RbAgZrSeS2 (Cmcm, no. 63) | r2SCAN+rVV10 | bulk modulus K: 40 GPa
titanium monosulphide (P-6m2, no. 187) | r²SCAN | bulk modulus K: 149 GPa
Zr5PdSn3 (P63/mcm, no. 193) | r²SCAN | bulk modulus K: 119 GPa
radium telluride (Pm-3m, no. 221) | r2SCAN+rVV10 | bulk modulus K: 34 GPa
Na3Li4Ag2As3 (Cc) | r2SCAN+rVV10 | bulk modulus K: 47 GPa
Ba3La7Cr7Ti3O30 (P1, no. 1) | r2SCAN+U | bulk modulus K: 186 GPa
Li4Mn2V3Sb3O16 (Cm) | r2SCAN+U | bulk modulus K: 117 GPa
AgBe2AlO4 (P-3m1, no. 164) | r2SCAN+rVV10 | bulk modulus K: 202 GPa
Ni24Ru3OsZn4 (Pm-3m) | r²SCAN | bulk modulus K: 201 GPa
PbLa2Sb2Te2Se (P4/nmm, no. 129) | PBEsol | bulk modulus K: 58 GPa
lithium iron dioxide (Fd-3m, no. 227) | r2SCAN+U | bulk modulus K: 137 GPa; vs expt.: LiFeO2 (disordered rock salt, Fm-3m): bulk modulus 152.8 GPa (300 K, synchrotron powder XRD)
CZSiS (Pmn21, no. 31) | r²SCAN | bulk modulus K: 87 GPa